First-principles data

SiCO4 [P2], -2.4% (010) biaxial strain by DFT (PBEsol) => cell volume per atom 9 Å^3/atom
KLaRu2O6 [Amm2], +4.5% biaxial (001) strain at constant perpendicular cell length by DFT (PBEsol) => mean nearest-neighbour (NN) spacing 2.129 angstrom, shortest O–neighbor distance in the first coordination shell 1.908 angstrom, maximum distance from O to its first-shell neighbors 2.109 angstrom
Lu6ZnInC2 [P4/mmm] by MACE-MPA-0 (machine-learned potential) => cell volume per atom 22 Å^3/atom
TaMoSe4 [P-6m2], -1.5% (0001) biaxial strain by vdW-DF-cx => mean density of states in a window of roughly ±0.2 eV centred on E_F 0.437 states/eV per atom
3R-InSe by DFT-LDA (remark: doubtful: it includes the strain energy of another functional's geometry) => structural energy difference relative to the P-6m2 form -0.67 meV atom⁻¹
CrTaNb4N6 [P3m1] by DFT (PBE) => mean density of states in a window of roughly ±0.4 eV centred on E_F 0.288 states/eV per atom, spin polarisation near the Fermi level 33.95 %, max. atomic spin moment m_s 0.695 Bohr magnetons
PdNiGeSi [P2_1/m], +3% (001) biaxial strain by DFT (PBE) => maximum distance from Pd to its first-shell neighbors 2.936 angstrom, lattice strain Δd/d_0 of the (001) planes -3.446 %
orthorhombic GeS [Pnma] by DFT-LDA => calculated E_gap 0.6 eV [lab value: band gap = 1.6 eV]
Tm3Co11B4 [P6/mmm] by DFT (PBE) => cell volume per atom 12 Å^3/atom
TlInSeTe [Ima2] by DFT (PBEsol) => unit cell dimension a 6.936 angstrom, lattice parameter b 8.213 angstrom, lattice parameter c 8.204 angstrom, theoretical density 7.473 g cm⁻³, mean nearest-neighbour (NN) spacing 2.880 angstrom, shortest Tl–neighbor distance in the first coordination shell 3.458 angstrom
ZrTi3Si4 [P2_1/m], under uniaxial strain of +2.25% in the [010] direction by DFT (PBEsol) (remark: doubtful: the average over energy may be far from the value at the Fermi level itself, and can even change the other way) => mean density of states in a window of roughly ±0.4 eV centred on E_F 0.385 states/eV per atom
Zn3SeTe2 [Imm2] by PET-OMat-S (machine-learned potential) => formation energy from the elements -0.5 eV atom⁻¹
BaSrZrTiO6 [Pmm2], under uniaxial strain of -1.6% in the [001] direction by DFT (PBEsol) => maximum distance from O to its first-shell neighbors 2.069 angstrom, average strain perpendicular to the loading direction 0.436 %
Pt2Si3 [P63/mmc], +1% uniaxial strain along [1-100] by PET-OMat-S (machine-learned potential) => E(ε) − E(0) 0.471 meV atom⁻¹, uniaxial stress (+ tensile, − compressive) 0.930 GPa
ZnGeN2 [P-6m2] by r2SCAN+rVV10 => cell volume per atom 13 Å^3/atom [lab value: ZnGeN2 (Pna21): volume = 11.40 Å³/atom (diffraction)]
Bi2S3, sheet, on the lattice of Bi2Se3 by r2SCAN+D3(BJ) => conduction band minimum below the vacuum level 5.6 eV